formula & symmetry & system & theory & remark & theoretical direct band gap [eV] & experiment \\
\hline
KPb2Cl5 & P21/c & - & r2SCAN+D4 & it relaxed far from the starting structure & 4.21 & band gap = 4.79 eV (monoclinic) \\
orthorhombic Ba2SiO4 & Pnma & on the r2SCAN structure & G0W0 from r2SCAN, plus r2SCAN's shift by spin-orbit coupling & - & 7.47 & - \\
molybdenum iodide MoI2 & Cmce & - & B3LYP & it relaxed far from the starting structure & 2.85 & - \\
marcasite RuP2 & - & with r2SCAN cell and atomic positions & QSGW & - & 1.59 & - \\
2H-WSe2 & P63/mmc & on the r2SCAN+rVV10 structure & PBE0 & - & 2.54 & smallest direct gap = 1.69 eV (0 K, reflectance of the A exciton) \\
cesium holmium zinc telluride CsHoZnTe3 & Cmcm & after r2SCAN+rVV10 structural relaxation & mTASK & 4f levels left out & 2.63 & band gap = 2.12 eV (approximate value) \\
rock-salt SrSe & - & - & HSE06+D3 & - & 3.63 & smallest direct gap = 4.47 eV (single crystal, optical spectra) \\
B2 CsBr & - & - & hybrid DFT (HSE06) & - & 5.51 & band gap = 7.3 eV (CsCl type, mostly low-temperature values) \\